Computed values

Calculations on Mn5Si3-type Y$_5$Si$_3$ with r2SCAN yield an atomic volume of 24.8 Å³ per atom. With r2SCAN, we obtain for Si$_{19}$Te$_8$ in R3c an atomic volume of 21.7 Å³ per atom. With HSE06, we obtain for Ba2LuTaO6 in Fm-3m an atomic volume of 14.7 Å³ per atom. Experiment gives CsDy2Ag3Te5 (Cmcm) a volume of 30.92 Å³/atom (293 K, diffraction). With r2SCAN+rVV10, we obtain for CsDy$_2$Ag$_3$Te$_5$ in Cmcm an atomic volume of 30.8 Å³ per atom. With r2SCAN, we obtain for Mn$_2$SbTe in P$\bar{6}$m2 an atomic volume of 23.4 Å³ per atom. Calculations on Ba2PbO3 in P-1 with r2SCAN yield an atomic volume of 22.4 Å³ per atom. With r2SCAN, we obtain for chalcopyrite MgGeP$_2$ an atomic volume of 22.0 Å³ per atom. Calculations on In$_2$GaAs$_3$ in I$\bar{4}$m2 with r2SCAN+rVV10 yield an atomic volume of 26.2 Å³ per atom. Experiment gives TlCuS2 (I-42d) a volume of 21.87 Å³/atom (diffraction). With r2SCAN+rVV10, we obtain for chalcopyrite TlCuS2 in I-42d an atomic volume of 21.9 Å³ per atom. Calculations on ordered Ta$_3$W$_{1.5}$Mo$_{0.5}$ in P2$_1$/m with r2SCAN yield an atomic volume of 17.0 Å³ per atom. Calculations on CaGdAlO4 in I4mm with r2SCAN yield an atomic volume of 11.4 Å³ per atom. Calculations on NaLiCdO$_2$ in P3m1 with r2SCAN yield an atomic volume of 12.3 Å³ per atom. Calculations on Pr$_2$Tb$_3$Si$_4$ in Pnma with r2SCAN yield an atomic volume of 24.6 Å³ per atom. Calculations on NbAu3 in Pmmn with r2SCAN yield an atomic volume of 17.4 Å³ per atom. Experimentally, PrAu2In (Fm-3m) has a volume of 21.95 Å³/atom (diffraction). With r2SCAN, we obtain for PrAu₂In in Fm3̄m an atomic volume of 22.6 Å³ per atom. With r2SCAN, we obtain for Zr7OsPd16Ga8 in Fm-3m an atomic volume of 16.2 Å³ per atom. Calculations on BaIn$_2$ in Imma with r2SCAN yield an atomic volume of 32.6 Å³ per atom. Calculations on Nb3SnC2 in P63/mmc with r2SCAN yield an atomic volume of 14.2 Å³ per atom. Calculations on Hf$_2$Ta$_2$C$_3$ in C2/m with r2SCAN yield an atomic volume of 13.3 Å³ per atom. With r2SCAN, we obtain for La4PtTe3 in Cmmm an atomic volume of 33.1 Å³ per atom. Calculations on BeZnGe$_2$As$_4$ in I$\bar{4}$ with r2SCAN yield an atomic volume of 21.2 Å³ per atom. With r2SCAN, we obtain for W$_4$Re in Fmmm an atomic volume of 15.7 Å³ per atom. As measured, K2TiCl6 (Fm-3m) has a volume of 26.08 Å³/atom (diffraction). With r2SCAN+rVV10, we obtain for vacancy-ordered double perovskite K$_2$TiCl$_6$ in Fm$\bar{3}$m an atomic volume of 25.2 Å³ per atom. Calculations on LiCa7(O2)8 in P1 with r2SCAN0 yield an atomic volume of 12.1 Å³ per atom.